Calculations on PaNS (space group P4/nmm) with DFT (r2SCAN) yield a volume per atom of 16.4 Å³/atom.
Calculations on Rb3Tl3PuBr8 (space group R-3m, rhombohedral) with r2SCAN+U yield a volume per atom of 41.6 Å³/atom.
With DFT (r2SCAN), we obtain for Sc2Pd3Sn (space group P-3m1, trigonal) a volume per atom of 17.6 Å³/atom.
With DFT (r2SCAN), we obtain for VWMn2 (space group P4/mmm, tetragonal) a volume per atom of 13.4 Å³/atom.
With DFT (r2SCAN), we obtain for PbCu2F6 (space group C2/m) a volume per atom of 14.6 Å³/atom.
Calculations on WMnB2 (space group Amm2) with DFT (r2SCAN) yield a volume per atom of 9.6 Å³/atom.
Calculations on RbCdZrF7 (space group Cmcm, orthorhombic) with DFT (r2SCAN) yield a volume per atom of 16.1 Å³/atom.
Calculations on K2Ni3S4 (space group Fddd, orthorhombic) with DFT (r2SCAN) yield a volume per atom of 20.9 Å³/atom. In experiments on it, the volume is 20.80 Å³/atom (diffraction).
Calculations on Y8C3OS3 (space group R-3m) with DFT (r2SCAN) yield a volume per atom of 19.5 Å³/atom.
With DFT (r2SCAN), we obtain for NiIr2Zn3 (space group Cmmm, orthorhombic) a volume per atom of 13.0 Å³/atom.
Calculations on Ni5AlSi (space group P4/mmm, tetragonal) with DFT (r2SCAN) yield a volume per atom of 11.5 Å³/atom.
Calculations on AgBi2TeO8 (space group C2/m) with DFT (r2SCAN) yield a volume per atom of 13.9 Å³/atom.